millerite (nickel(II) sulfide) [#160], -1% (0001) biaxial strain | PET-MAD-S 1.6 (machine-learned potential) | cell volume per atom 13.5 Å³ per atom; vs measured: unstrained NiS (R3m): volume = 14.02 Å³/atom (diffraction)
zirconium diselenide [#137] | GFN1-xTB (tight binding) | cell volume per atom 23.8 Å³ per atom
CNNb2 [#166], +0.5% (10-10) biaxial strain | SevenNet-0 (machine-learned potential) | cell volume per atom 11.4 Å³ per atom
Cd3S2Se [#156], P = 3 GPa | DFT-PBEsol | cell volume per atom 24.7 Å³ per atom
CGe2O8Sn [#35] | DFT-PBEsol | cell volume per atom 9.7 Å³ per atom
Cd3HgS6Zn2 [#8], uniaxially strained by +1.2% along [100] | Stillinger-Weber (force field) | cell volume per atom 23.2 Å³ per atom
rock-salt niobium monocarbide | optB88-vdW | cell volume per atom 11.4 Å³ per atom; vs measured: volume = 11.16 Å³/atom (diffraction)
Ba2O6SnTi [#38] | MACE-MPA-0 (machine-learned potential) | cell volume per atom 14.1 Å³ per atom